First-principles data

Zn2SnGeN4 in Pmn2_1, no. 31; r²SCANh; electronic permittivity: 5.77; lowest optical vibration at Γ: 109 cm⁻¹; highest vibration at Γ, with the longitudinal shift: 776 cm⁻¹
K2Sr(SO4)2 in R-3m; DFT-r2SCAN; electronic permittivity: 2.48; highest vibration at Γ, with the longitudinal shift: 1210 cm⁻¹
Ba2Ge3O8 in P2_1/c, no. 14; r²SCAN0; electronic permittivity: 2.75; lowest optical vibration at Γ: 46 cm⁻¹; highest vibration at Γ, with the longitudinal shift: 964 cm⁻¹
pyrochlore lanthanum hafnate; HSEsol; electronic permittivity: 4.11; lowest optical vibration at Γ: 55 cm⁻¹; highest vibration at Γ, with the longitudinal shift: 775 cm⁻¹
Ba8In8O19 in Cm, no. 8; DFT-HSE06; electronic permittivity: 4.09; lowest optical vibration at Γ: 52 cm⁻¹; highest vibration at Γ, with the longitudinal shift: 654 cm⁻¹; mean frequency of the polar vibrations: 143 cm⁻¹
AlSb3O6 in Cmc2_1, no. 36; r²SCANh; electronic permittivity: 4.18; lowest optical vibration at Γ: -112 cm⁻¹; highest vibration at Γ, with the longitudinal shift: 877 cm⁻¹
TlSe-type thallium indium diselenide; DFT-r2SCAN; electronic permittivity: 8.43
Sr(IO3)2·H2O in P21/c; r²SCAN0; electronic permittivity: 2.86; lowest optical vibration at Γ: 26 cm⁻¹; highest vibration at Γ, with the longitudinal shift: 3793 cm⁻¹
Ca3MoO6 in R-3, no. 148; DFT-r2SCAN; electronic permittivity: 4.00; lowest optical vibration at Γ: 112 cm⁻¹; highest vibration at Γ, with the longitudinal shift: 778 cm⁻¹
Cu2CoSiO5 in C2/m, no. 12; HSE06, on the structure from r²SCAN+U; electronic permittivity: 3.55
stannite-type copper zinc germanium sulfide; DFT-HSE06; electronic permittivity: 6.46; lowest optical vibration at Γ: 82 cm⁻¹; highest vibration at Γ, with the longitudinal shift: 405 cm⁻¹; vs lab value: Cu2ZnGeS4 (phase not stated): electronic permittivity 6.3 (Sellmeier extrapolation to infinite wavelength, spectroscopic ellipsometry)
Ag2ZnGeS4 in Pc, no. 7; DFT-r2SCAN; electronic permittivity: 6.33; lowest optical vibration at Γ: 34 cm⁻¹; highest vibration at Γ, with the longitudinal shift: 401 cm⁻¹; largest principal static permittivity: 9.2
Zn2SiS4 in I-42m; B3LYP; electronic permittivity: 4.81; lowest optical vibration at Γ: 97 cm⁻¹; highest vibration at Γ, with the longitudinal shift: 544 cm⁻¹
V2SiO4 in Fd-3m, no. 227; HSE06, on the structure from r²SCAN+U; electronic permittivity: 4.35
MgBeSn2P4 in I-4, no. 82; B3LYP; electronic permittivity: 8.83; lowest optical vibration at Γ: 103 cm⁻¹; highest vibration at Γ, with the longitudinal shift: 512 cm⁻¹
langasite-type BNGS; r²SCANh; electronic permittivity: 3.27; lowest optical vibration at Γ: 83 cm⁻¹; highest vibration at Γ, with the longitudinal shift: 1041 cm⁻¹
Sr3TaAs3O in Pnma, no. 62; DFT-r2SCAN; electronic permittivity: 6.60; lowest optical vibration at Γ: 25 cm⁻¹; highest vibration at Γ, with the longitudinal shift: 692 cm⁻¹; mean frequency of the polar vibrations: 119 cm⁻¹; least principal static permittivity: 9.74
palmierite-type strontium orthovanadate; r²SCANh; electronic permittivity: 3.48; lowest optical vibration at Γ: -64 cm⁻¹; highest vibration at Γ, with the longitudinal shift: 991 cm⁻¹
NbVO4 in C2/m, no. 12; HSE06, on the structure from r²SCAN+U; electronic permittivity: 4.60
K2NaMnO4 in Fddd, no. 70; HSE06, on the structure from r²SCAN+U; electronic permittivity: 2.79
inverse spinel zinc orthostannate in Imma, no. 74; r²SCANh; electronic permittivity: 3.84; lowest optical vibration at Γ: 79 cm⁻¹; highest vibration at Γ, with the longitudinal shift: 685 cm⁻¹; vs lab value: Zn2SnO4 (Fd-3m): electronic permittivity 4.06 (film, optical reflectance)
Sc2MoO6 in P4_2/mnm, no. 136; DFT-r2SCAN; electronic permittivity: 5.66; lowest optical vibration at Γ: 42 cm⁻¹; highest vibration at Γ, with the longitudinal shift: 831 cm⁻¹; mean frequency of the polar vibrations: 87 cm⁻¹; least principal static permittivity: 43.3
SrSc2(SeO3)4 in P-1, no. 2; r²SCANh; electronic permittivity: 3.23; lowest optical vibration at Γ: 24 cm⁻¹; highest vibration at Γ, with the longitudinal shift: 906 cm⁻¹
sinoite (disilicon dinitride oxide); DFT-HSE06; electronic permittivity: 3.13; lowest optical vibration at Γ: 183 cm⁻¹; highest vibration at Γ, with the longitudinal shift: 1240 cm⁻¹
Li2SnTeO6 in Pnn2, no. 34; DFT-HSE06; electronic permittivity: 3.37; lowest optical vibration at Γ: 70 cm⁻¹; highest vibration at Γ, with the longitudinal shift: 808 cm⁻¹
2H delafossite copper aluminum oxide; r²SCANh; electronic permittivity: 4.83; lowest optical vibration at Γ: 74 cm⁻¹; highest vibration at Γ, with the longitudinal shift: 897 cm⁻¹; vs lab value: CuAlO2 (R-3m): electronic permittivity 3.6 (single crystal, along c, refractive index from interference fringes)
Ca5CuO6 in C2/m, no. 12; HSE06, on the structure from r²SCAN+U; electronic permittivity: 3.70
InAl7N8 in Cm, no. 8; r²SCANh; electronic permittivity: 4.35; lowest optical vibration at Γ: 149 cm⁻¹; highest vibration at Γ, with the longitudinal shift: 895 cm⁻¹
ScAsO3 in Pnma, no. 62; DFT-r2SCAN; electronic permittivity: 4.91; lowest optical vibration at Γ: 100 cm⁻¹; highest vibration at Γ, with the longitudinal shift: 763 cm⁻¹; mean frequency of the polar vibrations: 249 cm⁻¹
Li11TiBi5 in Cm; DFT-r2SCAN; electronic permittivity: 11.87; lowest optical vibration at Γ: 46 cm⁻¹; highest vibration at Γ, with the longitudinal shift: 392 cm⁻¹; mean frequency of the polar vibrations: 118 cm⁻¹
K2CuNbS4 in Fddd, no. 70; HSEsol; electronic permittivity: 4.15; lowest optical vibration at Γ: 28 cm⁻¹; highest vibration at Γ, with the longitudinal shift: 475 cm⁻¹
ZnAl2GeN4 in I-42m, no. 121; DFT-r2SCAN; electronic permittivity: 4.87; lowest optical vibration at Γ: 193 cm⁻¹; highest vibration at Γ, with the longitudinal shift: 853 cm⁻¹